lithium niobate-type TiMgO3, biaxially strained by -1% in the (0001) plane
functional: HSE06
computed smallest direct gap: 5.410 eV
orientationally averaged effective hole mass (harmonic average): 1.904 mₑ
energy relative to the unstrained structure: 2.612 meV per atom
direction-averaged in-plane stress σip (positive for tension): -4.182 GPa
experimental value: unstrained TiMgO3 (geikielite, R-3): band gap 3.7 eV

1T-HfSe2 [P-3m1]
functional: HSE06
computed band gap Eg: 1.16 eV
experimental value: band gap 1.13 eV (1T octahedral layered)

CsPuCO5 [P63/mmc]
functional: r2SCAN
remark: doubtful; without LO-TO splitting
highest-frequency Γ mode without LO–TO splitting: 1478 cm^-1

Au2PtAl3 [P4/mmm, no. 123]
functional: MACE-MPA-0 (machine-learned potential)
remark: doubtful: it relaxed to a cell whose proportions differ from the given one's by over 8%; without LO-TO splitting
highest-frequency Γ mode without LO–TO splitting: 271 cm^-1

Nb3MoRu2 [P4/mmm], -2% biaxial strain in the (001) plane
functional: r2SCAN
remark: doubtful
energy relative to the unstrained structure: 17.82 meV per atom

AgEu [Pnma, no. 62]
functional: PET-OMat-S (machine-learned potential)
mean atomic volume: 29.5 A^3/atom
experimental value: volume 29.95 Å³/atom (diffraction)

CoZnCsH6 [P312, no. 149]
functional: r2SCAN
conduction-band effective mass: 0.89 mₑ

δ3-MoN, external pressure of 15 GPa
functional: SOGGA
electronic density of states near the Fermi level (within about 0.4 eV): 0.387 states/eV per atom

In3AuNi [P2/m, no. 10]
functional: MACE-MPA-0 (machine-learned potential)
mean atomic volume: 20.8 A^3/atom

PdFe3 [Immm, no. 71]
functional: PBEsol
lowest optical-branch frequency at the BZ center (negative for an imaginary mode): 127.9 cm^-1

NiPtZr2Si4 [Cmc2_1, no. 36], biaxially strained by +1.5% in the (001) plane
functional: r2SCAN
a: 6.141 Å
unit-cell parameter b: 13.98 Å
c-axis lattice parameter: 5.977 Å
ρ: 7.099 g cm⁻³
average nearest-neighbour interatomic distance: 2.488 Å
shortest Si–neighbor distance in the first coordination shell: 2.376 Å

ordered Sn0.4Ge0.6 [R3m, no. 160]
functional: BEEF-vdW
electronic density of states near the Fermi level (within about 0.2 eV): 0.050 states/eV per atom